HSE06 run on Al3 C4 Mo1 (R3̄m) finished: energy of formation = 0.3 eV per atom
PET-OMat-S (machine-learned potential) run on Ni3 Si2 Ta1 (C2/m) finished: energy of formation = -0.5 eV per atom
PET-OMAD-S (machine-learned potential) run on Cu3AgZn2Si2S8 (C2) finished: energy of formation = -0.6 eV per atom
MACE-MPA-0 (machine-learned potential) run on SiSe (P63mc) (remark: doubtful: it includes the strain energy of another functional's geometry) finished: energy relative to the Cmc21 structure = 513.7 meV/atom
HSE06 run on Cs2 Cu2 Te4 Zr1 (C222), -2.25% (001) biaxial strain, out-of-plane dimension fixed finished: calculated band gap = 1.9 eV
SevenNet-l3i5 (machine-learned potential) run on Na3SbF6 (R3) finished: lowest optical phonon at the zone centre (negative if imaginary) = 118.8 cm⁻¹
r²SCAN+rVV10+SOC run on C₂H₄O₂SSe (Pc), pressurized to 3 GPa finished: volume = 10 Å³ per atom [observed: C2H4O2SSe (Pc) at ambient pressure: volume = 11.87 Å³/atom (173 K, diffraction)]
PBEsol run on Ge2 Hf1 Ta1 V2 (P4mm) finished: lowest optical phonon at the zone centre (negative if imaginary) = 81.43 cm⁻¹
SOGGA11 run on As2 Ga4 N1 P1 (I4̄2m) finished: energy of formation = -0.1 eV per atom
LDA run on Hf5Fe4Ge (P4/mmm) (remark: without LO-TO splitting) finished: top optical phonon = 246 cm⁻¹
PBEsol run on CuAu-ordered Ga₂PAs, biaxial ε∥ = +2%, (001) plane finished: strain normal to the (001) plane = -1.824 %
r2SCAN run on As2 B1 In2 Sb1 (Imm2), uniaxially strained by +1% along [100] finished: lattice constant a = 4.079 Å, lattice constant b = 4.068 Å, lattice constant c = 18.15 Å, density = 5.646 g/cm³, mean distance to the nearest neighbour = 2.466 Å, shortest distance from As to its first shell of neighbours = 2.316 Å
PBEsol run on Cl6 K1 V1 (F4̄3m), uniaxially strained by -2% along [111] (remark: doubtful) finished: hole mass (harmonic mean over directions) = 1.485 m_e
PBEsol run on Co1 Cu5 Pt1 (R3m), biaxial ε∥ = +1.2%, (0001) plane finished: volume = 12 Å³ per atom
r2SCAN run on Ge1 Ir1 Pd1 (P4/nmm), biaxial ε∥ = +1%, (100) plane finished: lattice constant c = 6.310 Å, density = 12.91 g/cm³, mean distance to the nearest neighbour = 2.419 Å, shortest distance from Ir to its first shell of neighbours = 2.467 Å, longest distance from Ir to its first shell of neighbours = 3.103 Å, strain normal to the (100) plane = -1.177 %
r2SCAN run on zinc telluride (Pnma), pressurized to 0.5 GPa finished: longest distance from Te to its first shell of neighbours = 2.611 Å, change in volume = -3.544 %
rVV10 run on C₆H₁₂ (P2₁/c) (remark: doubtful) finished: hole mass (harmonic mean over directions) = 2.358 m_e
PBEsol run on Mn3Sn2Se2 (R-3m), spins ferromagnetic finished: volume = 17 Å³ per atom
HLE16 run on F6 K1 Mn1 V1 (P312), biaxial ε∥ = -3%, (0001) plane finished: net moment = 0.8 μB per atom
PBEsol run on C4 Ge3 Si3 (R3m) finished: density of states within about 0.2 eV of the Fermi level = 0.218 states/eV per atom
r2SCAN run on Hg1 In1 Sb1 (C2/m) finished: density of states within about 0.2 eV of the Fermi level = 0.370 states/eV per atom
PBEsol run on Co1 Pt1 W2 (Pmmm), at the lattice parameters of W₂IrPt finished: Poisson's ratio (Hill average) = 0.303, longitudinal speed of sound in a polycrystal = 4.609 km/s, transverse speed of sound in a polycrystal = 2.452 km/s, elastic Debye temperature = 331.4 K
PBEsol run on Cr3 Ta5 (P4/mmm) finished: density of states within about 0.2 eV of the Fermi level = 1.128 states/eV per atom, shear modulus (Hill average) = 51.63 GPa, Young's modulus (Hill average) = 143.9 GPa, elastic constant C11 = 357.8 GPa, elastic constant C12 = 154.9 GPa, elastic constant C13 = 165.3 GPa
r²SCAN+D3(BJ) run on As10 Te3 (R3̄m) finished: density of states within about 0.4 eV of the Fermi level = 0.166 states/eV per atom